Simulation summary

Crystal & Space group & System & Functional & Remark & Result & experiment \\
\hline
tetragonal V4WAl & No. 123 & - & PBEsol & - & volume 14 Å³ per atom & - \\
rhombohedral TaZrC2 & No. 160 & using the TaNbC2 cell parameters & r2SCAN & - & in-plane ρλ product 10.24 10⁻¹⁶ Ω m²; ρλ along the c-axis 18.13 10⁻¹⁶ Ω m² & - \\
cubic CoAlSi & No. 216 & - & PBEsol & - & volume 13 Å³ per atom & - \\
ilmenite-type NiTiO3 & - & -1% axial strain in the [0001] direction & B3LYP & not the ground state; without LO-TO splitting & highest phonon wavenumber at q = 0 (without LO–TO splitting) 709 cm-1 & unstrained NiTiO3 (R-3): highest zone-centre phonon 705 cm⁻¹ (powder, Raman spectroscopy) \\
C15 NbCo2 & - & biaxial ε_∥ = +3%, (001) plane & r2SCAN & - & volume 13 Å³ per atom & unstrained NbCo2 (Fd-3m): volume 12.95 Å³/atom (diffraction) \\
Sc2GaP & Cmcm & +1% biaxial strain in the (001) plane & r2SCAN & without LO-TO splitting & highest phonon wavenumber at q = 0 (without LO–TO splitting) 355 cm-1 & - \\
tetragonal ScCuMnGe2 & No. 119 & - & PBEsol & - & volume 16 Å³ per atom & - \\
cubic CoGaGe & No. 216 & - & PBEsol & - & Debye characteristic temperature from elastic data 329.4 K & - \\
AgAuCuVTe4 & P222 & - & PET-MAD-S 1.6 (machine-learned potential) & without LO-TO splitting & highest phonon wavenumber at q = 0 (without LO–TO splitting) 261 cm-1 & - \\
Sc2As & P4/nmm & - & HSE06 & without LO-TO splitting & highest phonon wavenumber at q = 0 (without LO–TO splitting) 318 cm-1 & - \\
rhombohedral InAlP2 & No. 160 & biaxial ε_∥ = +2%, (11-20) plane & GW (G₀W₀@HSE06) & - & calculated minimum direct band gap 2.113 eV & In0.5Al0.5P (zincblende random alloy, F-43m): smallest direct gap 2.6 eV (film, low-temperature optical absorption) \\
cubic Fr2MoCuI6 & No. 225 & under 1.5 GPa & PBEsol & not the ground state & maximum site-projected spin moment 2.340 μB & - \\